With PBEsol+U, we obtain for Ta2VO6 [P-31m] a magnetic moment of 0.3 μB/atom.
With r²SCAN, we obtain for the (10-10) surface plane of hexagonal UIrAl [P-62m, No. 189] (17.7 Å thin film) a magnetic moment of 0.7 μB/atom.
With vdW-DF2, we obtain for hexagonal Co3NiCu2 [P-6m2, No. 187] a magnetic moment of 0.8 μB/atom.
Calculations on the (001) surface plane of scheelite-type neodymium(III) arsenate (8.6 Å thin film) with GGA-PBEsol yield a magnetic moment of 0.5 μB/atom.
With DFT-LDA, we obtain for a free-standing 2D crystal of tetragonal OsO2Cl2 [I4/mmm, No. 139] (3 layers thick) (remark: doubtful) a magnetic moment of 0.0 μB/atom.
With HSE, we obtain for a free-standing 2D crystal of monoclinic NbFe2Te3 [P21/m, No. 11] (layer count 1) a magnetic moment of 0.8 μB/atom.
With HSE, we obtain for the (11-20) surface plane of rhombohedral RuNi2Cu [R3m, No. 160] (3.8 Å thin film) (remark: doubtful) a magnetic moment of 0.9 μB/atom.
With GGA-PBEsol, we obtain for tetragonal Mn2AlZn [P4/mmm, No. 123] a magnetic moment of 1.3 μB/atom.
Calculations on Mn2PtAl3 [P4/mmm] with HSE yield a magnetic moment of 1.1 μB/atom.
With PBEsol+SOC, we obtain for tetragonal CoPtPdNi [I-4m2, No. 119] a magnetic moment of 0.8 μB/atom.
With HSE, we obtain for the (110) surface plane of tetragonal Rh2CoAl3 [P4/mmm, No. 123] (8.3 Å thin film) a magnetic moment of 0.2 μB/atom.
With BEEF-vdW, we obtain for orthorhombic Sr4TiRuO8 [Cmmm, No. 65] a magnetic moment of 0.1 μB/atom.
With r²SCAN, we obtain for a thin film exposing the (110) face of Pd2Au8Ag (film thickness ~8 Å, plane indexed on the ordered lattice, Ni replacing the outermost Au atoms) a magnetic moment of 0.1 μB/atom.
With BEEF-vdW, we obtain for the (100) surface plane of monoclinic Ni3Cu4 [C2/m, No. 12] (4.1 Å thin film) a magnetic moment of 0.1 μB/atom.
Calculations on the (010) surface plane of orthorhombic PtNiCu3 [Imm2, No. 44] (3.5 Å thin film) with HSE yield a magnetic moment of 0.2 μB/atom.
Calculations on HoSF [P4/nmm] with r²SCAN yield a magnetic moment of 1.3 μB/atom.
Calculations on Mn6Sn2CN [C2/m] with GGA-PBEsol yield a magnetic moment of 1.3 μB/atom.
Calculations on a (10-10) film of Ti2Rh3Cu (about 7 Å thick ({211} on the underlying cubic axes), with Mn for the outermost Cu) with BEEF-vdW yield a magnetic moment of 0.3 μB/atom.
With vdW-DF, we obtain for monoclinic TaCo2Te3 [P21/m, No. 11] a magnetic moment of 0.3 μB/atom.
Calculations on Ba4ZrRu3O12 [R-3m] with HISS yield a magnetic moment of 0.2 μB/atom.
With r²SCAN, we obtain for PrCu9Cd2 [P4/mbm] a magnetic moment of 0.2 μB/atom.
With HSE, we obtain for triclinic Fe5Ni4Ir2Ga [P1, No. 1] a magnetic moment of 1.6 μB/atom.
With HSE, we obtain for the (110) surface plane of tetragonal Hf5MnRh4 [P4/mmm, No. 123] (6.8 Å thin film) a magnetic moment of 0.3 μB/atom.
With GGA-PBEsol, we obtain for the (110) surface plane of tetragonal Pt3Ni5 [P4/mmm, No. 123] (9.4 Å thin film) a magnetic moment of 0.6 μB/atom.
With HSE, we obtain for orthorhombic Fe5Pt4Ni [Pmmm, No. 47] a magnetic moment of 1.9 μB/atom.
With r²SCAN, we obtain for the (001) surface plane of cubic V4AlSe8 [F-43m, No. 216] (10.1 Å thin film) a magnetic moment of 0.5 μB/atom.
With r²SCAN, we obtain for the (010) surface plane of monoclinic Fe2Zr3Si4 [C2/m, No. 12] (7.8 Å thin film) a magnetic moment of 0.4 μB/atom.
With SOGGA11, we obtain for monoclinic VCr2Co3Rh2 [C2/m, No. 12] a magnetic moment of 0.0 μB/atom.
Calculations on Ba4Ir2O9 [P-3m1] with GGA-PBEsol yield a magnetic moment of 0.2 μB/atom.
With N12-SX, we obtain for ilmenite-type nickel titanium oxide a magnetic moment of 0.4 μB/atom. Experiment gives it a saturation moment per atom of 0.446 μB (in a saturating field, 1.5 K, pulsed-field magnetisation).
With HSE, we obtain for PtNiO2 [R-3m] (remark: not the ground state) a magnetic moment of 0.2 μB/atom.
Calculations on rhombohedral TiCo3 [R-3m, No. 166] with BEEF-vdW yield a magnetic moment of 0.7 μB/atom.